DFT results

At the PET-MAD-S 1.6+D3(BJ) (machine-learned potential) level, willemite-II trisilicon tetranitride (I4̄3d) shows a volume of 9 Å³ per atom. In the lab, Si3N4 (P63/m) shows a volume of 10.39 Å³/atom (200 K, diffraction).
At the DFT (PBEsol) level, Sn7Si (P3m1) (+0.75% biaxial strain in the (0001) plane) shows a volume of 33 Å³ per atom.
At the r2SCAN meta-GGA level, KBiZr₂O₆ (C2/m) (-0.75% biaxial strain parallel to (010)) shows a volume of 18 Å³ per atom.
According to PBE+D3(BJ), Mo₃ReS₄Se₄ (P6̄m2) (+1% biaxial strain parallel to (0001)) has a volume of 19 Å³ per atom.
At the MACE-MPA-0 (machine-learned potential) level, ZrGeSi2O8 (P3) (at 8 GPa) shows a volume of 16 Å³ per atom.
According to DFT-LDA, Pb₂SSe (R3̄m) (external pressure of 1 GPa) has a volume of 25 Å³ per atom.
According to r2SCAN meta-GGA, CdHgTe₂ (Pmc2₁) has a volume of 35 Å³ per atom.
According to DFT-LDA, TiCo₆Si₂Ge₄ (P6̄m2) has a volume of 12 Å³ per atom.